Formula, Space group, Case, Method, Remark, Result, measured
RuNaO2, P-1, spin polarisation off, r²SCAN+rVV10, -, calculated E_g^dir 0.77 eV, -
TmScTeS2, Pmmn, -, HSE, 4f levels left out, calculated E_g^dir 2.17 eV, -
beta-AlNa3H6, Fm-3m, -, HSE, -, calculated E_g^dir 3.84 eV, -
SnHgCs2Po4, C222, -, HSE, -, calculated E_g^dir 0.30 eV, -
Cs2NaYCl6, Fm-3m, -, PBE0, -, calculated E_g^dir 7.32 eV; crystal density 3.08 g/cm³, -
CuPS3, C2221, -, HSEsol, -, calculated E_g^dir 2.43 eV; crystal density 3.26 g/cm³; energy relative to competing phases -6 meV per atom, "CuPS3 (P42/mnm): band gap = 2.2 eV (298 K, UV-vis diffuse reflectance)"
AuAgCs2Br6, I4/mmm, -, HSEsol, -, calculated E_g^dir 1.34 eV; crystal density 5.21 g/cm³; energy relative to competing phases -13 meV per atom, -
Bi3O4HF2, P1, -, HSE, -, calculated E_g^dir 4.34 eV, -
Fe4NaO2N3, Cmc21, -, r²SCAN, -, calculated E_g^dir 1.41 eV, -
ZnBaO2, P3221, -, HSE, -, calculated E_g^dir 4.00 eV; crystal density 5.79 g/cm³; energy relative to competing phases -16 meV per atom, -
CdAgLuTe3, R3m, -, HSE, -, calculated E_g^dir 2.05 eV, -
CaBeC2O6, C2, -, HSE, -, calculated E_g^dir 7.36 eV, -
K2Se3, P21212, -, r²SCAN, -, calculated E_g^dir 1.19 eV, -
zincblende MgSe, -, -, HSE06+D3, -, calculated E_g^dir 3.81 eV; crystal density 3.39 g/cm³, "band gap = 4.05 eV (zinc blende, 300 K); MgSe (phase not stated): density = 4.21 g/cm³"
K2NiF4-type Ca2SiO4, -, -, HSE, -, calculated E_g^dir 6.95 eV; crystal density 3.87 g/cm³; energy relative to competing phases 182 meV per atom, "Ca2SiO4 (phase not stated): density = 2.97 g/cm³ (293 K, approximate)"
RbAlTeS, Cc, -, HSEsol, -, calculated E_g^dir 3.73 eV; crystal density 3.41 g/cm³; energy relative to competing phases 17 meV per atom, -
PdKRbI6, F-43m, -, HSEsol, -, calculated E_g^dir 0.49 eV; crystal density 4.82 g/cm³; energy relative to competing phases 31 meV per atom, -
Co4CaO5, Pbcn, -, r²SCAN+U, -, calculated E_g^dir 1.57 eV, -
TlCsF3, Fm-3m, -, r²SCAN, -, calculated E_g^dir 3.10 eV, -
CaCoH3, Pm-3m, -, r²SCAN, -, calculated E_g^dir 2.01 eV, -
Mn2YO4, P2/m, -, r²SCAN+U, -, calculated E_g^dir 0.77 eV, -
SnTlF7, R3, -, HSE, -, calculated E_g^dir 3.63 eV, -
KI, P63/mmc, -, r²SCAN+rVV10, -, calculated E_g^dir 4.22 eV, "KI (rocksalt, Fm-3m): band gap = 6.0 eV"
RhRb4O4, I4/m, -, r²SCAN, -, calculated E_g^dir 1.29 eV, -
AgYO2, R-3m, -, HSE, -, calculated E_g^dir 4.36 eV, -
Si2BON3, Ima2, -, r²SCAN, -, calculated E_g^dir 5.41 eV, -
Pb2SeS, R-3m, -, HSE, -, calculated E_g^dir 0.76 eV, "PbS0.5Se0.5 (alloy, Fm-3m): band gap = 0.33 eV (300 K)"
Cu3CsS2, P-3m1, -, HSE, -, calculated E_g^dir 2.88 eV, -
Na2O2, Immm, -, HSE, -, calculated E_g^dir 4.21 eV, -
Sr4BaS5, R-3m, -, r²SCANh, -, calculated E_g^dir 3.74 eV; crystal density 3.77 g/cm³; energy relative to competing phases 9 meV per atom, -
TlRuS2O8, C2/m, -, HSE, -, calculated E_g^dir 2.34 eV; crystal density 4.63 g/cm³, -
Cs2RbI3, P4/mmm, -, HSEsol, -, calculated E_g^dir 4.82 eV; calculated band gap with SOC 4.47 eV; crystal density 4.54 g/cm³; energy relative to competing phases 10 meV per atom, -